crystal & space group & system & theory & remark & result & experiment \\
\hline
Cd4HgSe5 & R3m & at 8 GPa & DD-RSH-CAM & - & computed lowest direct band-gap energy E$_{dir}$ 1.521 eV & - \\
NaAgCdGeSe4 & I-4 & +1% uniaxial strain along [100], other dimensions held & DD-RSH-CAM & - & computed lowest direct band-gap energy E$_{dir}$ 2.309 eV & - \\
MgZn2Te3 & P3m1 & on the lattice of MgCd2Te3 & M06 & - & computed lowest direct band-gap energy E$_{dir}$ 1.961 eV & - \\
2H-molybdenum(IV) telluride & - & - & hybrid DFT (HSE06) & - & computed lowest direct band-gap energy E$_{dir}$ 1.401 eV & smallest direct gap = 1.03 eV (room-temperature photoluminescence) \\
InAl$_2$AsP$_2$ & P3m1, #156 & - & hybrid DFT (HSE06) & - & computed lowest direct band-gap energy E$_{dir}$ 2.485 eV; hole conductivity effective mass (directional harmonic mean) 0.274 m0; VRH shear modulus G 42.42 GPa; Young's modulus (Voigt–Reuss–Hill average) 107.7 GPa; elastic stiffness coefficient c$_{11}$ 142.0 GPa; elastic stiffness coefficient c$_{12}$ 49.62 GPa & - \\
CsAgO2 & Pmmm & - & r2SCAN0 & - & computed lowest direct band-gap energy E$_{dir}$ 3.564 eV & - \\
Te4Bi3AsSe2 & Cm & - & r2SCAN+D3(BJ) & - & computed lowest direct band-gap energy E$_{dir}$ 0.462 eV & - \\
Ba$_4$SbTe$_2$Cl & I4/mmm, #139 & - & DFT (PBEsol) & - & computed lowest direct band-gap energy E$_{dir}$ 0.469 eV & - \\
ordered PbSe$_{0.6}$Te$_{0.4}$ & Immm, #71 & - & N12-SX & - & computed lowest direct band-gap energy E$_{dir}$ 0.896 eV & - \\
Nb$_2$O$_5$ (diniobium pentoxide) & C2/m, #12 & ε = +3% along [001], all other strain components zero & MS-B86bl & doubtful: it relaxed to a cell whose proportions differ from the given one's by over 8% & computed lowest direct band-gap energy E$_{dir}$ 2.970 eV & unstrained Nb2O5 (orthorhombic, Pbam): band gap = 3.5 eV \\
CaCd$_2$Zn$_2$Te$_5$ & R3m, #160 & uniaxially strained by -0.75% along [0001] & hybrid DFT (HSE06) & - & computed lowest direct band-gap energy E$_{dir}$ 1.585 eV; energy relative to the unstrained structure 0.350 meV per atom; axial stress under uniaxial loading (tensile positive) -0.436 GPa & - \\
Li2BaTe2 & P-3m1 & - & hybrid DFT (HSE06) & - & computed lowest direct band-gap energy E$_{dir}$ 3.350 eV & - \\